Bi<sub>2</sub>SrO<sub>6</sub> [P-31m] / r2SCAN+rVV10 / magnetic moment per atom: 0.00 Bohr magnetons per atom
Zr<sub>4</sub>MgN<sub>5</sub> [I4/m] / DFT-r2SCAN / r2SCAN resistivity of a square wire of width 8 nm at 300 K, including any spin-orbit correction: 18.4 μΩ cm / Drude relaxation time at 300 K (r2SCAN, with any spin-orbit correction): 7.6 fs / phonon contribution to the resistivity at 77 K from Ziman's formula with the r2SCAN functional and any spin-orbit coupling (SOC) correction: 1.46 μΩ cm / unscreened plasma frequency (r2SCAN, spin-orbit corrected where applicable): 5.86 eV / temperature coefficient of the phonon-limited resistivity at 300 K (r2SCAN, with any spin-orbit correction): 0.446 % per K / resistivity anisotropy ρ<sub>max</sub>/ρ<sub>min</sub> (r2SCAN, with any spin-orbit correction): 1.97
GaCr4Se8 [F-43m] / DFT-r2SCAN / E<sub>f</sub>: -0.78 eV per atom
CoFeHo (121) surface [Imma] / DFT-r2SCAN / specific surface energy: 1.73 J/m^2
AlAg<sub>3</sub> [Fm-3m] / DFT-r2SCAN / magnetic moment per atom: 0.00 Bohr magnetons per atom
GeO<sub>2</sub> [I-42d] / DD-r2SCANH with spin-orbit coupling / calculated E<sub>g</sub>: 8.19 eV; vs measured: GeO2 (rutile, P42/mnm): band gap 4.68 eV (10 K, optical absorption)
Cu<sub>3</sub>Li<sub>2</sub>Si [R-3m] / DFT-r2SCAN / magnetic moment per atom: 0.00 Bohr magnetons per atom
Nb<sub>5</sub>SrSe<sub>8</sub> [C2/m] / DFT-r2SCAN / E<sub>f</sub>: -1.12 eV per atom
AlCdSbSe [R3m] / r2SCAN+rVV10 / shear modulus: 23 GPa / Young's modulus (Y): 61 GPa
FeSc<sub>3</sub> (010) surface [Cmcm] / DFT-r2SCAN / work function: 3.30 eV
GaCu<sub>5</sub>Pd<sub>2</sub> (111) surface [P4/mmm] / DFT-r2SCAN / work function: 4.56 eV
VNbO<sub>5</sub> [P4/n] / r2SCAN+U+rVV10 / phonon thermal conductivity at 300 K in the direction of best heat conduction, from r2SCAN+U with van der Waals interactions: 6.36 W m⁻¹ K⁻¹
TaO [Pm-3m] / DFT-r2SCAN / transport spin polarization (negative if minority spins dominate): 0.00 % / minimum directional plasma frequency: 5.32 eV / largest plasma energy ħω_p along any direction: 5.32 eV / bulk resistivity times mean free path, ρ<sub>0λ</sub>: 12.8 10⁻¹⁶ Ω m² / (ρλ)_min (best transport axis): 12.8 10⁻¹⁶ Ω m² / worst-axis ρλ product: 12.8 10⁻¹⁶ Ω m²
InCdAg<sub>4</sub> (110) surface [F-43m] / DFT-r2SCAN / specific surface energy: 0.64 J/m^2
Mg11Mn2O13 [Immm] / r2SCAN+U / V/N: 9.6 A^3/atom
TaRuSb [F-43m] / DFT-r2SCAN / magnetic moment per atom: 0.00 Bohr magnetons per atom
tetragonal spinel Mn<sub>2</sub>CoO<sub>4</sub> / r2SCAN+U / D<sub>calc</sub>: 5.07 g/cm^3 / energy above the lowest-energy combination of other phases: -28 meV per atom
CoHf<sub>3</sub>Ge<sub>3</sub> (20-1) surface [C2/m], NSP calculation / DFT-r2SCAN / work function: 3.52 eV
ZnSr<sub>3</sub>ON<sub>2</sub> [P4/mmm] / DFT-r2SCAN / κ<sub>lat</sub> along the a axis at 300 K from the phonon Boltzmann equation in r2SCAN: 5.60 W m⁻¹ K⁻¹ / r2SCAN lattice thermal conductivity κ<sub>L</sub> in the b direction at 300 K from the phonon Boltzmann equation: 5.60 W m⁻¹ K⁻¹ / lattice thermal conductivity along [001] at 300 K obtained by solving the BTE with r2SCAN force constants: 5.43 W m⁻¹ K⁻¹ / r2SCAN BTE mean free path Λ<sub>50</sub> at 50% thermal conductivity accumulation at 300 K: 24.1 nm / isotropic average of the lattice thermal conductivity tensor at 300 K without isotopic disorder (phonon Boltzmann equation, r2SCAN meta-GGA): 5.62 W m⁻¹ K⁻¹ / Γ<sub>4ph</sub>/Γ<sub>total</sub> of heat-carrying phonons at 300 K (r2SCAN, BTE): 11.2 %
ordered ZnSiAs<sub>0.5</sub>P<sub>1.5</sub> [C2] / Boltzmann equation in r2SCAN / Wigner coherence term as a fraction of the total lattice thermal conductivity at 300 K (r2SCAN, Boltzmann transport): 0.00 % / ratio of maximum to minimum directional lattice thermal conductivity at 300 K from the Boltzmann transport equation with the r2SCAN functional: 1.20 / 300 K lattice thermal conductivity (LTC) in the lowest-κ direction from r2SCAN Boltzmann transport calculations: 20.80 W m⁻¹ K⁻¹ / mean relative phonon linewidth at 300 K (BTE, r2SCAN): 0.70 % / lattice thermal conductivity (κ<sub>xx</sub> + κ<sub>yy</sub> + κ<sub>zz</sub>)/3 at 300 K in r2SCAN: 23.1 W m⁻¹ K⁻¹
ZnBiO<sub>2</sub>Cl [P2<sub>1</sub>/m] / r2SCAN+rVV10 / V/N: 17.7 A^3/atom
low-temperature Al<sub>11</sub>Mn<sub>4</sub> / DFT-r2SCAN / K<sub>0</sub>: 92 GPa
Sc<sub>2</sub>Ba<sub>2</sub>O<sub>5</sub> [Ima2], temperature: 300 / Boltzmann equation in r2SCAN / lattice thermal conductivity (κ<sub>xx</sub> + κ<sub>yy</sub> + κ<sub>zz</sub>)/3 at 300 K in r2SCAN: 3.19 W m⁻¹ K⁻¹ / 300 K lattice thermal conductivity (LTC) in the lowest-κ direction from r2SCAN Boltzmann transport calculations: 2.70 W m⁻¹ K⁻¹ / ratio of maximum to minimum directional lattice thermal conductivity at 300 K from the Boltzmann transport equation with the r2SCAN functional: 1.42 / mean relative phonon linewidth at 300 K (BTE, r2SCAN): 3.41 % / Wigner coherence term as a fraction of the total lattice thermal conductivity at 300 K (r2SCAN, Boltzmann transport): 14.38 %
Co<sub>3</sub>Mg<sub>2</sub>Si [R-3m] / DFT-r2SCAN / D<sub>calc</sub>: 5.31 g/cm^3 / energy above the lowest-energy combination of other phases: -32 meV per atom / cohesive energy: 3.90 eV per atom / electronic DOS g(E<sub>F</sub>): 0.55 per eV per atom
V<sub>2</sub>TlCl<sub>8</sub> [C2/m] / DFT-r2SCAN (remark: the magnetic order is undecided) / magnetic moment per atom: 0.27 Bohr magnetons per atom
CdAl4Sb4S [I-4] / DFT-r2SCAN / K<sub>0</sub>: 54 GPa
Hf<sub>8</sub>N<sub>5</sub> [P-4m2] / DFT-r2SCAN / D<sub>calc</sub>: 13.45 g/cm^3 / energy above the lowest-energy combination of other phases: 74 meV per atom / cohesive energy: 7.30 eV per atom / electronic DOS g(E<sub>F</sub>): 0.43 per eV per atom
Y<sub>4</sub>As<sub>3</sub> [I-43d] / r2SCAN+D4 / K<sub>0</sub>: 72 GPa
chalcopyrite GaCuTe<sub>2</sub>, temperature: 300, mass of: Cu, mass: 107.9 / Boltzmann equation in r2SCAN+rVV10, with Cu's mass set to 107.9 / average lattice thermal conductivity at 300 K (BTE, r2SCAN) with the atomic mass of one element changed: 7.85 W m⁻¹ K⁻¹ / maximum directional κ<sub>L</sub> at 300 K from the r2SCAN phonon Boltzmann transport equation with one element's mass modified: 7.97 W m⁻¹ K⁻¹ / lattice thermal conductivity along the least conductive direction at 300 K (BTE, r2SCAN, one element's atomic mass modified): 7.79 W m⁻¹ K⁻¹ / κ<sub>lat</sub> anisotropy ratio (max/min) at 300 K from the r2SCAN phonon BTE with mass substitution on a single element: 1.02 / κ<sub>lat</sub> (avg., isotopically pure, 300 K, r2SCAN-BTE, mass of one element modified): 7.95 W m⁻¹ K⁻¹ / average phonon linewidth-to-frequency ratio at 300 K from the r2SCAN Boltzmann transport equation with the mass of one element modified: 1.20 %
In<sub>3</sub>YN<sub>4</sub> [Cm] / DFT-r2SCAN / V/N: 16.2 A^3/atom
Fe7Ti5O18 [P1] / r2SCAN+U+rVV10 / E<sub>f</sub>: -2.45 eV per atom
cation-ordered orthorhombic TiZnN<sub>2</sub> / DFT-r2SCAN / V/N: 12.0 A^3/atom